crystal, space group, system, method, remark, result, expt.
CaCu₂Si₂, "I4/mmm, no. 139", -, PET-MAD-S 1.6 (machine-learned potential), -, volume 16 Å³ per atom, volume = 16.32 Å³/atom (diffraction)
wurtzite aluminum arsenide, "P6₃mc, no. 186", -, GW (G0W0@PBE), -, theoretical smallest direct gap 2.586 eV, "AlAs (F-43m): smallest direct gap = 3.02 eV (298 K, at zone centre)"
BiRuO3, R3c, -, PBEsol, -, elastic constant C33 232.0 GPa; elastic constant C44 85.40 GPa; Poisson's ratio (Hill average) 0.351; longitudinal speed of sound in a polycrystal 5.235 km/s; transverse speed of sound in a polycrystal 2.510 km/s; elastic Debye temperature 366.2 K, -
ZrCo2H4, I41/a, -, PBEsol, -, density of states within about 0.4 eV of the Fermi level 0.584 states/eV per atom; spin polarisation near the Fermi level -34.07 %; largest spin moment on one atom 1.076 μB, -
MoTe₄W, -, "2D sheet, biaxially strained in plane by +2.4%", HSE06@PBE, -, ionization potential 5.0 eV, -
ScGaN2, P3m1, +4.5% biaxial strain in the (11-20) plane, LDA, doubtful, hole mass (harmonic mean over directions) 0.878 m_e, -
CoFe₂Mn, "Pmmm, no. 47", -2.25% [100] uniaxial strain, PBEsol, -, net moment 2.0 μB per atom, -
HfZrO4, R-3m, at 3 GPa, PBEsol, -, mean electron mass 0.82 electron masses, -
AsCa₄KO₃, "P6̄m2, no. 187", -, PBE, -, lattice constant a 7.424 Å; lattice constant c 4.623 Å; density 2.426 g/cm³; mean distance to the nearest neighbour 2.388 Å; shortest distance from As to its first shell of neighbours 3.042 Å; longest distance from As to its first shell of neighbours 3.042 Å, -
MoNiRu₂, "P6̄m2, no. 187", -, PBE, -, lattice constant a 2.736 Å; lattice constant c 8.469 Å; density 10.79 g/cm³; mean distance to the nearest neighbour 2.614 Å, -
Al₈Co₄Hf, "I4/mmm, no. 139", -, MACE-MPA-0 (machine-learned potential), -, bulk modulus 140 GPa, -
TiMoGe2Si2, C2, +2.4% biaxial strain in the (100) plane, r²SCAN+rVV10, -, density of states within about 0.2 eV of the Fermi level 0.393 states/eV per atom, -